First-principles data

According to PBE, MoRu in P-6m2 (under biaxial strain of -1.2% in the (0001) plane) (remark: without LO-TO splitting) has a highest phonon wavenumber at q = 0 (without LO–TO splitting) of 149 cm-1.
At the PBE level, La2CuAl in P4/mmm (remark: without LO-TO splitting) shows a highest phonon wavenumber at q = 0 (without LO–TO splitting) of 213 cm-1.
According to SevenNet-0 (machine-learned potential), RuPdNi2Ge4 in Pm (remark: without LO-TO splitting) has a highest phonon wavenumber at q = 0 (without LO–TO splitting) of 260 cm-1.
According to PBE, Cu2AlGaO4 in P-3m1 (remark: without LO-TO splitting) has a highest phonon wavenumber at q = 0 (without LO–TO splitting) of 747 cm-1.
According to LDA, ZrSiTe in P4/nmm (remark: doubtful: it relaxed to a cell whose proportions differ from the given one's by over 8%; without LO-TO splitting) has a highest phonon wavenumber at q = 0 (without LO–TO splitting) of 336 cm-1.
At the SevenNet-0 (machine-learned potential) level, wurtzite GaAs in P63mc (-2.4% [1-100] uniaxial strain, lateral dimensions fixed) (remark: without LO-TO splitting) shows a highest phonon wavenumber at q = 0 (without LO–TO splitting) of 226 cm-1. When GaAs (P63mc) is measured, the highest zone-centre phonon is 267 cm⁻¹ (nanostructure, Raman scattering at room temperature).
According to LDA, A7 Sb (remark: without LO-TO splitting) has a highest phonon wavenumber at q = 0 (without LO–TO splitting) of 146 cm-1. When it is measured, the highest zone-centre phonon is 149.8 cm⁻¹ (A7 (Sb-I), 300 K, Raman spectroscopy).
According to MACE-MPA-0 (machine-learned potential), Sr2TiHfO6 in I4/m (remark: without LO-TO splitting) has a highest phonon wavenumber at q = 0 (without LO–TO splitting) of 795 cm-1.
At the PET-OMAD-S (machine-learned potential) level, Al3GaO6 in Cm (under biaxial strain of +3% in the (010) plane) (remark: without LO-TO splitting) shows a highest phonon wavenumber at q = 0 (without LO–TO splitting) of 745 cm-1.
At the vdW-DF-cx level, MgGeN2 in R3m (remark: without LO-TO splitting) shows a highest phonon wavenumber at q = 0 (without LO–TO splitting) of 782 cm-1.
At the PET-MAD-S 1.6 (machine-learned potential) level, wurtzite HgS (-3.6% [11-20] uniaxial strain, lateral dimensions fixed) (remark: without LO-TO splitting) shows a highest phonon wavenumber at q = 0 (without LO–TO splitting) of 301 cm-1. In experiments on unstrained HgS (cinnabar, P3121), the highest zone-centre phonon is 347.6 cm⁻¹ (powder, Raman spectroscopy).
According to SevenNet-l3i5+D3(BJ) (machine-learned potential), Al2PAs in R3m (remark: without LO-TO splitting) has a highest phonon wavenumber at q = 0 (without LO–TO splitting) of 421 cm-1.
According to PET-OMAD-S (machine-learned potential), rock salt VN (in the VC lattice) (remark: without LO-TO splitting) has a highest phonon wavenumber at q = 0 (without LO–TO splitting) of 361 cm-1.
According to PET-OMat-S (machine-learned potential), CdHfO2Se in P4/mmm (remark: without LO-TO splitting) has a highest phonon wavenumber at q = 0 (without LO–TO splitting) of 532 cm-1.
At the PET-OMat-S (machine-learned potential) level, InGa2P2Sb in I-4m2 (in the InGa2As2Sb lattice) (remark: without LO-TO splitting) shows a highest phonon wavenumber at q = 0 (without LO–TO splitting) of 287 cm-1.
According to PBE, CSi3 in P3m1 (remark: without LO-TO splitting) has a highest phonon wavenumber at q = 0 (without LO–TO splitting) of 696 cm-1.
At the PBEsol level, Cr3PO7 in R3m (remark: without LO-TO splitting) shows a highest phonon wavenumber at q = 0 (without LO–TO splitting) of 1075 cm-1.
According to SevenNet-l3i5 (machine-learned potential), LaLuO3 in P3m1 (remark: without LO-TO splitting) has a highest phonon wavenumber at q = 0 (without LO–TO splitting) of 508 cm-1.
At the PBE level, Sn2GeSeTe2 in P-3m1 (remark: without LO-TO splitting) shows a highest phonon wavenumber at q = 0 (without LO–TO splitting) of 150 cm-1.
According to RPBE, Al2SbAs in P-4m2 (remark: without LO-TO splitting) has a highest phonon wavenumber at q = 0 (without LO–TO splitting) of 344 cm-1.
According to PET-MAD-S 1.6 (machine-learned potential), HfPtSi2 in Pmn21 (remark: without LO-TO splitting) has a highest phonon wavenumber at q = 0 (without LO–TO splitting) of 373 cm-1.
According to Tersoff (force field), GeSi2 in P3m1 (remark: without LO-TO splitting) has a highest phonon wavenumber at q = 0 (without LO–TO splitting) of 513 cm-1.
At the SevenNet-0 (machine-learned potential) level, RuAl2 in I4/mmm (+2% [100] uniaxial strain, lateral dimensions fixed) (remark: without LO-TO splitting) shows a highest phonon wavenumber at q = 0 (without LO–TO splitting) of 333 cm-1.
At the r²SCAN level, dhcp Al in P63/mmc (remark: without LO-TO splitting) shows a highest phonon wavenumber at q = 0 (without LO–TO splitting) of 348 cm-1.
At the GFN1-xTB (tight binding) level, a 2D slab of WMoSe4 (εyy = +2.25%, other strain components zero, y in-plane and ⊥ shortest lattice vector) (remark: without LO-TO splitting) shows a highest phonon wavenumber at q = 0 (without LO–TO splitting) of 304 cm-1.
According to MACE-MPA-0 (machine-learned potential), TiV in I41/amd (remark: without LO-TO splitting) has a highest phonon wavenumber at q = 0 (without LO–TO splitting) of 158 cm-1.
According to PBEsol, Cs2AgSbCl6 double perovskite in Fm-3m (+3% biaxial strain in the (001) plane) (remark: without LO-TO splitting) has a highest phonon wavenumber at q = 0 (without LO–TO splitting) of 263 cm-1. In experiments on unstrained Cs2AgSbCl6 (Fm-3m), the highest zone-centre phonon is 288 cm⁻¹ (powder, Raman).
According to PBE+D3(BJ), rhombohedral MoS2 (P = 4 GPa) (remark: without LO-TO splitting) has a highest phonon wavenumber at q = 0 (without LO–TO splitting) of 470 cm-1. Experiment gives MoS2 (P63/mmc) at ambient pressure a highest zone-centre phonon of 470 cm⁻¹ (300 K, infrared reflectivity).
According to PBE, a 2D slab of TaS2 (in-plane strain: -0.8%, biaxial) (remark: without LO-TO splitting) has a highest phonon wavenumber at q = 0 (without LO–TO splitting) of 387 cm-1.
According to MACE-MPA-0+D3(BJ) (machine-learned potential), SiSe2 in I-42d (in the SiS2 lattice) (remark: without LO-TO splitting) has a highest phonon wavenumber at q = 0 (without LO–TO splitting) of 445 cm-1. Measurements on unstrained SiSe2 (bulk chain structure of edge-sharing tetrahedra, Ibam) find a highest zone-centre phonon of 515 cm⁻¹ (Raman).
According to SevenNet-l3i5 (machine-learned potential), Ga3Al3As5Sb in P3m1 (remark: without LO-TO splitting) has a highest phonon wavenumber at q = 0 (without LO–TO splitting) of 354 cm-1.
At the PBE level, TiSiC2 in P63mc (remark: without LO-TO splitting) shows a highest phonon wavenumber at q = 0 (without LO–TO splitting) of 782 cm-1.